Simulation summary

Mo2S3Se in P3m1, No. 156, [11-20] axis strained uniaxially by +2.4% by PBE0@PBE => calculated min. direct gap 2.502 eV
GaAlO3 in R3m by WC => calculated min. direct gap 2.643 eV; vs experimental value: GaAlO3 (alloy, R-3c): band gap = 6.45 eV (film, XPS energy-loss onset)
TiZrSr2O6 in I4/m, No. 87, biaxially strained by -0.75% in the (001) plane by DFT-PBE => calculated min. direct gap 2.676 eV
Al2AsSb in P3m1, No. 156 by PBE+D3(BJ) => calculated min. direct gap 0.334 eV
Sn2Cs2Cl3Br3 in Pmm2, No. 25 by HSE06@PBE => calculated min. direct gap 1.339 eV; vs experimental value: CsSnCl1.5Br1.5 (alloy, Pm-3m): band gap = 2.26 eV (diffuse reflectance)
Li2NaF3 in Immm, No. 71 by DFT-r2SCAN => calculated min. direct gap 8.502 eV
Al2GaInSb4 in P3m1, No. 156 by DFT-HSE06 => calculated min. direct gap 0.510 eV
HgCdSSe in R3m, No. 160, biaxially strained by -3% in the (0001) plane by SCAN (remark: doubtful: the gap is so narrow that the bands may be crossed or inverted) => calculated min. direct gap 0.047 eV
yttrium orthoaluminate (YAlO3) in I4/mcm, No. 140 by PBEsol0 => calculated min. direct gap 5.988 eV
TiLaNS2 in I212121, No. 24 by vdW-DF-cx+U => calculated min. direct gap 0.725 eV
Sn3N4 in I-43d by DFT-PBE => calculated min. direct gap 0.237 eV; vs experimental value: Sn3N4 (γ, spinel, Fd-3m): band gap = 1.55 eV
Re2Se3S, sheet, -1.5% biaxial strain in its plane by DFT-PBE => calculated min. direct gap 1.384 eV
SiC in P-6m2 by GFN1-xTB (tight binding) => calculated min. direct gap 2.285 eV; vs experimental value: SiC (3C, F-43m): smallest direct gap = 6.0 eV (298 K)
Sr2HfSnO6 in Fm-3m by GW (G0W0 from PBE) => calculated min. direct gap 5.317 eV
AlGa2N3 in P3m1, No. 156, biaxially strained by -0.5% in the (0001) plane by GLLB-SC => calculated min. direct gap 3.894 eV; vs experimental value: AlGa2N3 (alloy, P63mc): band gap = 4.09 eV (film, photoluminescence peak)
In2AlSc5N8 in P2, No. 3 by DFT-HSE06 => calculated min. direct gap 2.527 eV
Mo3WS8 in Pmm2, No. 25, +1.5% (010) biaxial strain, out-of-plane dimension fixed by HSE06@PBE => calculated min. direct gap 1.893 eV
SnGeS2, 2D sheet, lattice fixed to that of SnGeSe2 by DFT (LDA) => calculated min. direct gap 1.532 eV
alpha-gallium phosphate, biaxially strained by +3.6% in the (0001) plane by DFT-PBE => calculated min. direct gap 4.912 eV; vs experimental value: unstrained GaPO4 (P3121): band gap = 7.1 eV
Na4B2O5 in C2/c, +2% biaxial strain in the (100) plane by HSE06@PBE => calculated min. direct gap 5.244 eV
T2-Al2MgC2 in P-3m1, No. 164, biaxially strained by -2.4% in the (11-20) plane by GW (G0W0 from PBE) => calculated min. direct gap 3.590 eV
AlGa3Sb4 in Cm, No. 8, +2.4% (001) biaxial strain, out-of-plane dimension fixed by DFT-r2SCAN => calculated min. direct gap 0.263 eV
WLi6O6 in R-3, No. 148 by HSE06@PBE => calculated min. direct gap 5.143 eV
bismuth tungstate (Bi2WO6) in Aea2, No. 41 by HSE06@PBE => calculated min. direct gap 3.375 eV